compound	symmetry	case	theory	remark	result	experimental value
TiNbO4 (titanium niobium oxide)	I-4m2	-	PBEsol	-	volume 12.1 Å3/atom	-
rocksalt LaN	-	-	AM05	-	VRH shear modulus G 68.08 GPa; E_Hill 173.4 GPa; c11 214.8 GPa; c12 84.09 GPa; c44 69.94 GPa; νH 0.274	-
Sr3Mg3N4 (strontium magnesium nitride)	P2/m	-	PBE	-	lowest Γ-point phonon frequency excluding acoustic modes (imaginary reported as negative) 63.48 cm⁻¹	-
CdTe (cadmium telluride)	P6_422	-	SevenNet-0 (machine-learned potential)	-	bulk modulus B0 35 GPa	CdTe (zincblende, F-43m): bulk modulus 42.4 GPa
MgZn4S4Se	R3m	-	MACE-MPA-0 (machine-learned potential)	-	lowest Γ-point phonon frequency excluding acoustic modes (imaginary reported as negative) 43.30 cm⁻¹	-
Sr2HfSnO6 (strontium hafnium tin oxide)	I4/m	uniaxial [110] strain of -1%	vdW-DF	doubtful: the cells may be in different spin or electronic states, so their differences needn't come from the stated change	average electron effective mass 0.49 m₀	-
Cr2TaNbO8 (chromium tantalum niobium oxide)	Imm2	-	PBE	-	maximum local spin moment 2.963 μB	-
Ba3Cd2As4 (barium cadmium arsenide)	C2/m	uniaxial [010] strain of -2.4%	PET-MAD-S 1.6+D3(BJ) (machine-learned potential)	-	volume 29.0 Å3/atom	unstrained Ba3Cd2As4 (C2/m): volume 29.56 Å³/atom (296 K, diffraction)
Na2PO8Cl	P3	+1.5% uniaxial strain along [0001]	RPBE	doubtful: it relaxed to a cell whose proportions differ from the given one's by over 8%	volume 23.9 Å3/atom	-
TiMo7 intermetallic	C2/m	-3% strain along [001], no Poisson relaxation	LDA	doubtful	E_strained − E_unstrained 18.93 meV atom⁻¹	-
PbAl2HfO6	P4/mmm	at 6 GPa	GW (G0W0 from PBE)	-	computed bandgap 3.41 eV	-
NaTa3O8 (sodium tantalum oxide)	Pmmn	+2.4% strain along [010], no Poisson relaxation	PBEsol	doubtful	reciprocal of the direction-averaged inverse hole effective mass 2.598 m₀	-
NiPdSi2 (nickel palladium silicide)	P2_1	P = 12 GPa	r2SCAN+rVV10	-	density of states at the Fermi level 0.220 states/eV per atom	-
CdHgSSe	P3m1	biaxially strained by +2% in the (0001) plane	LAK	-	volume 29.7 Å3/atom	-
VCo4Ni3Si4	Pm	-	PET-OMat-S (machine-learned potential)	-	ΔHf -0.45 eV atom⁻¹	-
Ge2Sb2SeTe4	Cm	-	r2SCAN	-	volume 31.2 Å3/atom	-
MgZnO2 (magnesium zinc oxide)	P-4m2	biaxially strained by -1.2% in the (100) plane	PBE	-	volume 12.1 Å3/atom	-
PdAuAgPb intermetallic	R-3m	P = 5 GPa	r2SCAN	-	average DOS within approximately ±0.2 eV of the Fermi level 0.297 states/eV per atom	-
TaNbCN	Pmn21	-	PW91	-	average DOS within approximately ±0.4 eV of the Fermi level 0.500 states/eV per atom	-
Cd3SSeTe	P3m1	biaxially strained by -2% in the (11-20) plane	Stillinger-Weber (force field)	-	volume 27.9 Å3/atom	-
CuBiO2	P3m1	at 16 GPa	PBE	-	lattice constant a 3.754 Å; unit cell dimension c 4.631 Å; D_calc 8.948 g cm⁻³; largest Cu–ligand distance in the first coordination shell 2.193 Å; dilatation ΔV/V -15.60 %	-
Sn3Ge2Si	Cm	-	GFN1-xTB (tight binding)	-	bulk modulus B0 66 GPa	-
SrPbZrHfO6	I-4	-	r2SCAN	doubtful: it includes the strain energy of another functional's geometry	ΔHf -3.24 eV atom⁻¹	-
VZr4Ti3Si8	Pm	-	LDA	-	average DOS within approximately ±0.4 eV of the Fermi level 0.463 states/eV per atom	-
CoTi intermetallic	Pm-3m	using the CoFe cell parameters	LAK	-	net magnetization 0.44 μ_B/atom	-
SiGe3	P-4m2	-	HSE06	-	computed smallest valence-to-conduction band gap at the same k-point 1.216 eV	-
CdSiO3	Cm	using the ZnSiO3 cell parameters	PBE	-	computed smallest valence-to-conduction band gap at the same k-point 0.364 eV	unstrained CdSiO3 (P21/c): band gap 5.1 eV (powder, 10 K, synchrotron UV-VUV luminescence excitation edge)
GdCu6Zn2In4 intermetallic	Immm	-	PBE+U	-	lattice constant a 5.192 Å; unit cell dimension b 9.156 Å; unit cell dimension c 9.266 Å	-
Mn4ZnO8 (manganese zinc oxide)	C2/m	-	MACE-MPA-0 (machine-learned potential)	-	volume 11.9 Å3/atom	-
Co	Fm-3m	-	EAM (force field)	-	volume 11.2 Å3/atom	volume 11.13 Å³/atom (291 K, diffraction)
Cu4ICl3	P-43m	biaxially strained by -1% in the (111) plane	optB88-vdW	-	average electron effective mass 0.20 m₀	-
NaLi2F3 (sodium lithium fluoride)	I4/mmm	uniaxial [001] strain of -2%	PBE	-	volume 10.1 Å3/atom	-